Calculated properties

- KNa2Cl3 in Immm, (010) surface, 11.8-Å-thick slab: HSE ionisation energy 7.40 eV
- aluminium hydride in Pnnm, (010) surface, 7.3-Å-thick slab: GGA-PBEsol (remark: doubtful: the cells may differ in a second way, such as a distortion that only some of them made, so their differences needn't come from the stated change) ionisation energy 6.99 eV
- ScAgP2S6 in P-31c, 2D sheet, 2-layer-thick film: GGA-PBEsol ionisation energy 6.12 eV
- Pb3CdTe4 in R-3m, (11-20) surface, 11.2-Å-thick slab: GGA-PBE ionisation energy 4.31 eV
- rubidium fluosilicate in Fm-3m, (110) surface, 12.2-Å-thick slab: r²SCAN ionisation energy 8.51 eV
- GaAl4As5 in I-4, (100) surface, 13.5 Å film: r²SCAN ionisation energy 5.11 eV
- AlGaO3 in R3c, (11-20) surface, 9.8 Å film: LAK ionisation energy 7.44 eV
- MgZnO2 in R-3m, (11-20) surface, 7.5-Å-thick slab: GGA-PBEsol ionisation energy 4.71 eV
- LaSi2TaO8 in I-4m2, (100) surface, 3.4-Å-thick slab: HSE ionisation energy 7.74 eV
- Pt4Tl2Bi3I3 in Cm, sheet, 2 layers: GGA-PBE (remark: doubtful) ionisation energy 4.50 eV
- 3C-carborundum, (110) surface, H-passivated thin film, t = 9.3 Å: r²SCAN ionisation energy 5.29 eV
- AgBiO2 in C2/m, (010) surface, 8.8 Å film: DFT-LDA ionisation energy 4.86 eV
- δ-gallium(II) selenide, 2D sheet, 3-layer-thick film: PBEsol+D3(BJ) ionisation energy 5.24 eV; vs measured: GaSe (P-6m2): ionisation energy 5.4 eV (ultraviolet photoemission in ultrahigh vacuum)
- AgInI4 in P2/m, 2D sheet, 3-layer-thick film: r²SCAN ionisation energy 5.80 eV
- Sc2InN3 in I4/mmm, (110) surface, 4.6-Å-thick slab: GGA-PBE ionisation energy 4.01 eV
- TeSe in C2, (100) surface, 16.7-Å-thick slab: GGA-PBE ionisation energy 4.88 eV
- InGa2Al2As5 in Cm, (010) surface, 4.1-Å-thick slab: GGA-PBE ionisation energy 5.36 eV
- HfGeTe4 in Cmc21, (110) surface, 7.7-Å-thick slab: PBE0@PBE ionisation energy 5.46 eV
- InGa2AlP4 in Cm, (010) surface, 3.9-Å-thick slab: GGA-PBEsol ionisation energy 5.79 eV
- BiNbS2Se2 in Pm, 2D sheet, 2-layer-thick film: DFT-LDA (remark: doubtful) ionisation energy 5.71 eV
- InGaS3 in C2/m, (100) surface, 8.0 Å film: GGA-PBEsol ionisation energy 6.77 eV
- Sb4S3Se3 in P2/m, 2D sheet, 3-layer-thick film: DFT-LDA ionisation energy 5.30 eV
- GeSiO4 in Cmmm, (010) surface, 12.4-Å-thick slab: HSEsol ionisation energy 9.07 eV
- zinc-blende beryllium sulphide in F-43m, (110) surface, 10.3-Å-thick slab: GGA-PBEsol ionisation energy 6.47 eV